Calculated properties

Mg2CdSe3 (Cc) by r2SCAN → volume 27 Å³/atom
Cd4SSe3 (Amm2) by SCAN+rVV10 → volume 27 Å³/atom
InHf3Zr2N4 (Cm, No. 8) by PET-MAD-S 1.6 (machine-learned potential) → volume 15 Å³/atom
MgPb3S3Se (Cm) by r2SCAN+rVV10 → volume 25 Å³/atom
Sc3Ru2Ni (P4/mmm) by r2SCAN → volume 16 Å³/atom
RhCu5 (R32, No. 155) by PBEsol → volume 12 Å³/atom
MnFe3PdNi5 (Pmm2) by SevenNet-l3i5 (machine-learned potential) → volume 12 Å³/atom
Pt2Au2Mg3Ag (R-3m, No. 166) by PBEsol → volume 16 Å³/atom
Ti3SiO8 (Immm, No. 71) by MACE-MPA-0 (machine-learned potential) → volume 10 Å³/atom
TiRh2Al3 (P4/mmm, No. 123) by PBEsol → volume 14 Å³/atom
HfV5 (P2/m, No. 10) by HSE06 → volume 15 Å³/atom
CdZn2HgSe3Te (Cm, No. 8) by Stillinger-Weber (force field) → volume 27 Å³/atom
TiVC (I-42d, No. 122) by r2SCAN → volume 12 Å³/atom
LaCu3 (P63/mmc, No. 194) by BEEF-vdW → volume 20 Å³/atom
B2 PdCu (Pm-3m) by r2SCAN → volume 13 Å³/atom [experiment: volume = 13.34 Å³/atom (diffraction)]
CdHg2ZnS4 (P3m1, No. 156) by r2SCAN → volume 24 Å³/atom
Cs2TlH3F6 (C2/m, No. 12) by PBEsol → volume 21 Å³/atom
MgTiOs2 (Cmmm, No. 65) by PET-MAD-S 1.6 (machine-learned potential) → volume 15 Å³/atom
ZrSSe (Pnma) by PBEsol → volume 19 Å³/atom
Na4Zn2FeCuF12 (Cm, No. 8) by PBEsol → volume 12 Å³/atom
Sr2AgBi (Fm-3m, No. 225) by PBEsol → volume 31 Å³/atom
FeIn2Se4 (I-42m, No. 121) by PBEsol → volume 27 Å³/atom
Ba2MgO3 (C2/c, No. 15) by r2SCAN → volume 18 Å³/atom
RuAl2 (I4/mmm, No. 139) by SevenNet-l3i5 (machine-learned potential) → volume 14 Å³/atom
BaNiGa2 (Cmcm) by PBEsol → volume 21 Å³/atom
In3GaSb3As (Pm, No. 6) by HSE06 → volume 33 Å³/atom
Be3ZnTe2S2 (Cmm2) by r2SCAN → volume 20 Å³/atom
La4AlSbSe2 (P2/m, No. 10) by MACE-MPA-0 (machine-learned potential) → volume 31 Å³/atom
NiCr2S4 (C2/m) by PBEsol → volume 14 Å³/atom
PtZn3 (I4/mmm, No. 139) by r2SCAN → volume 14 Å³/atom
InSn5GaBi (P4/mmm, No. 123) by PBEsol → volume 26 Å³/atom
Co2Ge (Pnma, No. 62) by r2SCAN → volume 11 Å³/atom